DFT results

CaSi2 (I41/amd) by DFT-PBE -> calculated band gap 0.00 eV [experimental value: band gap = 0 eV (a metal, no gap)]
HfOS (P4/nmm) by DFT-r2SCAN -> density ρ 9.36 g/cm³, decomposition energy (negative if stable) 54 meV per atom
BaAl2Te4 (P4/nbm) by DFT-r2SCAN -> elastic shear modulus 14 GPa, Young's modulus E 36 GPa
CrFeBe4 (P-3m1) by DFT-r2SCAN -> E_f -0.21 eV atom⁻¹
ThBe2Ge2 (P4/nmm) by DFT-r2SCAN -> bulk modulus B_0 107 GPa
Dy2MgPd2 (P4/mbm) by DFT-PBE -> E_f -0.78 eV atom⁻¹
K2MgSc2S5 (R3m) by r2SCAN+rVV10 -> density ρ 2.63 g/cm³, E_coh 4.71 eV atom⁻¹
RbFeO2 (Pna21) by r2SCAN+U -> calculated band gap 3.61 eV